First-principles data

We ran SevenNet-0 (machine-learned potential) on Si<sub>2</sub>GeSn (space group Pmma) and found that its cell volume per atom is 24 Å^3/atom.

When CdZnSSe (space group P3m1) ((0001) biaxial strain, ε = -1%) is calculated with PBEsol+U, the cell volume per atom is 23 Å^3/atom.

We ran DFT-PBE on Pd<sub>2</sub>GeSi (space group P4/mmm) (8 GPa) and found that its cell volume per atom is 15 Å^3/atom.

When Al<sub>4</sub>Ga<sub>3</sub>P<sub>5</sub>As<sub>2</sub> (space group R3m) is calculated with PW91, the cell volume per atom is 22 Å^3/atom.

When Al<sub>4</sub>P<sub>3</sub>N (space group P-43m) is calculated with SevenNet-l3i5 (machine-learned potential), the cell volume per atom is 18 Å^3/atom.

When CuTlO<sub>2</sub> (space group P6<sub>3</sub>/mmc) (12 GPa) is calculated with DFT-PBE, the cell volume per atom is 14 Å^3/atom.

We ran DFT-PBEsol on La<sub>3</sub>Sn (space group Pm-3m) and found that its cell volume per atom is 30 Å^3/atom. In the lab, La3Sn (Pm-3m) shows a volume of 33.65 Å³/atom (diffraction).

We ran rev-vdW-DF2 on FeOCl (space group P2/c) (-0.5% uniaxial strain along [100]) and found that its cell volume per atom is 16 Å^3/atom. Measurements on unstrained FeOCl (Pmmn) find a volume of 16.47 Å³/atom (diffraction).

When V<sub>3</sub>B<sub>4</sub> (space group Immm) ((001) biaxial strain, ε = -0.8%) is calculated with optB88-vdW, the cell volume per atom is 8 Å^3/atom. When unstrained V3B4 (Immm) is measured, the volume is 8.52 Å³/atom (diffraction).

We ran SevenNet-0 (machine-learned potential) on MgCdSnGeO<sub>6</sub> (space group R3) and found that its cell volume per atom is 11 Å^3/atom.

When Ba2LaCu3O7 (space group Pmmm) is calculated with DFT-PBEsol, the cell volume per atom is 13 Å^3/atom.

We ran DFT-PBEsol on SrHfBi2Sb4 (space group P4/mmm) and found that its cell volume per atom is 27 Å^3/atom.

When Zr<sub>4</sub>Al<sub>2</sub>CN (space group P-3m1) is calculated with SevenNet-l3i5 (machine-learned potential), the cell volume per atom is 17 Å^3/atom.

We ran DFT (LDA) on CoAgO<sub>4</sub> (space group Amm2) and found that its cell volume per atom is 10 Å^3/atom.

We ran DFT-PBE on Ge<sub>5</sub>Si<sub>2</sub>C<sub>3</sub> (space group R3m) and found that its cell volume per atom is 16 Å^3/atom.

We ran DFT (r2SCAN) on TiTa<sub>2</sub>Al<sub>9</sub> (space group Fmmm) and found that its cell volume per atom is 16 Å^3/atom.

We ran DFT-PBE on Ca<sub>4</sub>Co<sub>3</sub>BC<sub>4</sub> (space group C2/m) and found that its cell volume per atom is 16 Å^3/atom.

We ran DFT-PBE on rhombohedral bismuth iron oxide ((0001) biaxial strain, ε = -0.5%) and found that its cell volume per atom is 13 Å^3/atom. Experimentally, unstrained BiFeO3 (R3c) has a volume of 12.47 Å³/atom (295 K, diffraction).

We ran DFT-PBE on Hf<sub>2</sub>SnSiO<sub>8</sub> (space group Cmm2) ((010) biaxial strain, ε = +0.75%) and found that its cell volume per atom is 12 Å^3/atom.

We ran CHGNet 0.3.0 (machine-learned potential) on In<sub>2</sub>PAs (space group Cm) ((001) biaxial strain, ε = +1.6%) and found that its cell volume per atom is 28 Å^3/atom.

When Ba<sub>3</sub>SrNb<sub>2</sub>O<sub>9</sub> (space group P6<sub>3</sub>/mmc) is calculated with CHGNet 0.3.0 (machine-learned potential), the cell volume per atom is 17 Å^3/atom. Measurements on Ba3SrNb2O9 (P63/mmc) find a volume of 16.33 Å³/atom (diffraction).

When TaNb<sub>3</sub>O<sub>8</sub> (space group Cmmm) is calculated with SevenNet-l3i5 (machine-learned potential), the cell volume per atom is 12 Å^3/atom.

We ran DFT (r2SCAN) on Pd5TlSe (space group P4/mmm) and found that its cell volume per atom is 17 Å^3/atom.

When La<sub>3</sub>YO<sub>4</sub>Cl<sub>4</sub> (space group I4mm) is calculated with MACE-MPA-0 (machine-learned potential), the cell volume per atom is 19 Å^3/atom.

We ran PBE+U on NaNi2F6 (space group P42nm) and found that its cell volume per atom is 12 Å^3/atom.

We ran r2SCAN+rVV10 on cubic Laves phase ZrV<sub>2</sub> and found that its cell volume per atom is 16 Å^3/atom. In experiments on ZrV2 (Fd-3m), the volume is 17.15 Å³/atom (diffraction).

We ran rev-vdW-DF2 on Mo<sub>4</sub>S<sub>2</sub>SeTe<sub>5</sub> (space group P3m1) and found that its cell volume per atom is 23 Å^3/atom.

When In<sub>2</sub>GaP<sub>3</sub> (space group P3m1) is calculated with PBE+D4, the cell volume per atom is 24 Å^3/atom.

When Sn<sub>4</sub>GeS<sub>5</sub>Se<sub>5</sub> (space group P3m1) is calculated with PBE+D3(BJ), the cell volume per atom is 23 Å^3/atom.

When YInAl<sub>2</sub>N<sub>4</sub> (space group Pmmm) (7.5 GPa) is calculated with DFT-PBEsol, the cell volume per atom is 11 Å^3/atom.

When Tl<sub>3</sub>BiF<sub>6</sub> (space group Fm-3m) is calculated with SevenNet-0 (machine-learned potential), the cell volume per atom is 24 Å^3/atom.

When CdZnF<sub>4</sub> (space group Cmmm) (9 GPa) is calculated with PET-MAD-S 1.6+D3(BJ) (machine-learned potential), the cell volume per atom is 12 Å^3/atom.